Computed values

Task: estimate the r2SCAN result for Fe3Rh12Ir (P4/mmm).
Answer: volume per atom 13.6 Å³ per atom

Q: What does r2SCAN give for V<sub>7</sub>Ga intermetallic (I4/mmm)?
A: The volume per atom is 13.7 Å³ per atom.

Q: What does r2SCAN give for AgTeOF3 (P42/n)?
A: The volume per atom is 14.8 Å³ per atom.

Q: What does r2SCAN give for Gd<sub>2</sub>LuO<sub>7</sub>Sb (Imma)?
A: The volume per atom is 13.4 Å³ per atom.

Task: estimate the r2SCAN+U result for cotunnite-type manganous fluoride (Pnma).
Answer: volume per atom 10.8 Å³ per atom
In the lab, MnF2 (P42/mnm) shows a volume of 13.11 Å³/atom (diffraction).

Task: estimate the r2SCAN+U result for O<sub>7</sub>P<sub>2</sub>VZn (P2<sub>1</sub>/c).
Answer: volume per atom 11.2 Å³ per atom

Task: estimate the r2SCAN+rVV10 result for FrNbS<sub>4</sub> (francium niobium sulfide) (C2/c).
Answer: volume per atom 33.6 Å³ per atom

Task: estimate the r2SCAN result for FeRh2Cu (P4/mmm).
Answer: volume per atom 13.0 Å³ per atom

Task: estimate the r2SCAN result for BrCs<sub>4</sub>O<sub>12</sub> (Im-3).
Answer: volume per atom 22.8 Å³ per atom

Task: estimate the r2SCAN+U+rVV10 result for CsBaCrCl<sub>6</sub> (cesium barium chromium chloride) (P312).
Answer: volume per atom 35.3 Å³ per atom

Task: estimate the r2SCAN result for RhPtSn intermetallic (P6<sub>3</sub>/mmc).
Answer: volume per atom 16.3 Å³ per atom

Task: estimate the r2SCAN result for ZrIrPdGa intermetallic (F-43m).
Answer: volume per atom 16.2 Å³ per atom